First-principles data

beta-quartz silica, -1% isotropic strain within the (10-10) plane by SCAN → volume per atom 13.5 Å³/atom [experiment: unstrained SiO2 (P6222): volume 13.23 Å³/atom (diffraction)]
Nb3Si (space group Pm-3m, #221) by DFT-PBEsol → N(E) within ~0.2 eV of E_F 1.022 states/eV per atom, mean Fermi velocity ⟨v_F⟩ 3.348 10⁵ m/s
CdGaAlS4, 2D form by DFT-PBE → ΔH_f -0.65 eV per atom
cubic SrTiO3 (space group Pm-3m), -3% biaxial strain in the (111) plane, other dimensions held by DFT (LDA) → strain energy E_s 34.12 meV per atom, mean in-plane stress (negative in compression) -16.70 GPa